First-principles data

formula; symmetry; system; method; remark; result; expt.
TaNbO5; Pmmm; -; HSE06; doubtful: the cells may differ in a second way, such as a distortion that only some of them made, so their differences needn't come from the stated change; calculated energy band gap 2.9 eV; -
HfZr2SiO8; C2/m; -3% uniaxial strain along [100], other dimensions held; PBEsol; -; "lowest zone-center optical phonon frequency (negative if imaginary) -45.94 1/cm; ε_∞ (isotropic average) 4.847; directionally averaged long-wavelength refractive index 2.201"; -
Ti₃Se₂O₄; C2; -3% (001) biaxial strain; PBE; -; "strain energy 6.001 meV/atom; average of the two in-plane principal stresses (tension taken as positive) -1.213 GPa"; -
HfZrSnO₆ (hafnium zirconium tin oxide); P3m1; -; r²SCAN+rVV10; -; CBM effective mass 0.68 m_e; -
PdPtSTe; Pmm2; -; PBEsol; doubtful; near-Fermi-level density of states (DOS, window half-width ≈ 0.2 eV) 0.170 states/eV per atom; -
HfWSe2Te2; P3m1; -; r²SCAN+rVV10; -; ΔE_f -0.6 eV per atom; -
Ge₅Sn₃; P3m1; -; PBE0; doubtful: the step to a band edge, which was taken from another method's bands, may not hold here; calculated energy band gap 0.3 eV; -
In2ScSbSe2Te4; -; sheet, on the lattice of Bi2ScSbSe2Te4; PBE; doubtful; E_vac − E_CBM 5.2 eV; -
ZrPtS4; P2/m; -; LDA; -; calculated energy band gap 0.6 eV; -
KCaBi; P4/nmm; -; SevenNet-0 (machine-learned potential); -; mean atomic volume 42 Å3/atom; -
CdIn2Se4; P-42m; -3.6% uniaxial strain along [100], other dimensions held; PBE0; -; calculated energy band gap 2.5 eV; unstrained CdIn2Se4 (α, P-42m): band gap 1.55 eV (indirect, photoconductivity)
KCaCO₃F; P-6m2; -1% (0001) biaxial strain; r²SCAN; doubtful; direction-averaged hole mass m_h (harmonic mean) 1.460 m_e; -
zinc-blende AlAs; -; -3% (110) biaxial strain; r²SCAN; -; mean atomic volume 22 Å3/atom; unstrained AlAs (F-43m): volume 22.67 Å³/atom (diffraction)
rock-salt CoO; -; -; MACE-MPA-0 (machine-learned potential); not the ground state; mean atomic volume 10 Å3/atom; volume 9.68 Å³/atom (diffraction)
VPt3; Pm-3m; -; PBEsol; -; ΔE_f -0.5 eV per atom; VPt3 (I4/mmm): formation enthalpy -0.284 eV/atom (direct synthesis calorimetry at 1473 K)
GaAlN₂ (gallium aluminum nitride); P3m1; -1% (0001) biaxial strain; PET-OMat-S (machine-learned potential); -; "strain energy 3.050 meV/atom; average of the two in-plane principal stresses (tension taken as positive) -4.456 GPa"; -